Computed values

PBEsol gives GaAgGeSeS3 [P1, no. 1] a bulk modulus of 38 GPa. In the lab, CuCaO2 (infinite-layer, P4/mmm) shows a highest zone-centre phonon of 573 cm⁻¹ (film, 300 K, infrared reflectivity). PBEsol gives infinite-layer CuCaO2 ([100] axis strained uniaxially by +1%) (remark: without LO-TO splitting) a top optical phonon of 614 cm⁻¹. r2SCAN predicts that Sc2PdAu [Fm-3m] has a volume of 18.6 Å³ per atom. Experimentally, InNaSe2 (R-3m) has a volume of 23.79 Å³/atom (diffraction). PBEsol+D3(BJ) gives InNaSe2 [R-3m, no. 166] a volume of 22.5 Å³ per atom. PBEsol gives HfCaSi2O7 [C2, no. 5] a lowest optical phonon at the zone centre (negative if imaginary) of 74.16 cm⁻¹, a mean electronic relative permittivity of 3.336 and a long-wavelength refractive index (mean over directions) of 1.826. HSE06 predicts that MnScAsO [P4/nmm, no. 129] has a calculated band gap of 0.00 eV. r2SCAN gives CuAuSrSi2 [I-4m2, no. 119] ([001] axis strained uniaxially by -1.6%) a lattice constant a of 4.307 Å, a lattice constant c of 9.957 Å, a density of 7.270 g/cm³, a mean distance to the nearest neighbour of 2.614 Å, a shortest distance from Sr to its first shell of neighbours of 3.271 Å and a longest distance from Sr to its first shell of neighbours of 3.291 Å. HSE12 gives CIN [R3m, no. 160] (pressurized to 4 GPa) a calculated band gap of 5.51 eV.